Computed values

## Mg1 O4 Sn3 (No. 8), +1.2% uniaxial strain along [001]
PBE+D3(BJ) results
unit cell dimension b: 4.349 Å
c: 11.64 Å
ρ_calc: 5.730 g/cm^3
average nearest-neighbor distance ⟨dNN⟩: 2.101 Å
minimum distance from O to its nearest neighbors: 1.972 Å
longest O bond length in the first coordination shell: 2.748 Å

## Fe3 Ga1 O6 (No. 146), on the lattice of InFe3O6
revPBE results
net magnetization: 0.5 μB per atom

## MgZnGa4O8 (F-43m)
MACE-MPA-0 (machine-learned potential) results
modulus of rigidity (Hill average): 72.30 GPa
E_VRH: 189.0 GPa
C11: 222.2 GPa
C12: 134.2 GPa
C44: 100.8 GPa
Poisson's ratio (Hill): 0.307

## sphalerite zinc telluride
DFT-PBEsol results
average volume per atom: 28 Å3/atom
lab value: volume 28.08 Å³/atom (diffraction)